Calculated properties

MgLiKSe2 (I-4m2)
functional: DFT-HSE06
theoretical bandgap: 3.4 eV

AlGaInSb3 (Cmc2_1)
functional: DFT-r2SCAN
theoretical bandgap: 0.6 eV

GaPt2Ag (I4/mmm)
functional: DFT-HSE06
theoretical bandgap: 0.0 eV

HgZn3Sr4As4 (P1)
functional: DFT-r2SCAN
theoretical bandgap: 0.6 eV

PtAg (P4/nmm), superlattice with 2/2 periodicity
functional: DFT-r2SCAN
theoretical bandgap: 0.0 eV

chalcopyrite copper aluminum ditelluride
functional: DD-RSH-CAM
theoretical bandgap: 2.4 eV
experimental value: band gap = 2.06 eV (approximate)

SrSe (R3m)
functional: GW (G₀W₀@HSE06)
theoretical bandgap: 4.0 eV
experimental value: SrSe (NaCl type, Fm-3m): band gap = 3.81 eV (single crystal, 2 K, indirect, X conduction band to Γ valence band)

RhCsSe2 (R-3m)
functional: DD-r2SCANH
theoretical bandgap: 1.6 eV

thallium lead iodide (R-3)
functional: DFT-HSE06
theoretical bandgap: 3.1 eV
experimental value: TlPbI3 (Cmcm): band gap = 2.23 eV (powder, 295 K, diffuse reflectance)

GaInAg2Br4I4 (P1)
functional: DFT-HSE06
theoretical bandgap: 3.3 eV

K2SeS (P6_3mc)
functional: r2SCAN+D3(BJ)
theoretical bandgap: 1.6 eV

Ti3AlC (Pm-3m), +2.4% biaxial strain in the (001) plane
functional: mBEEF
theoretical bandgap: 0.0 eV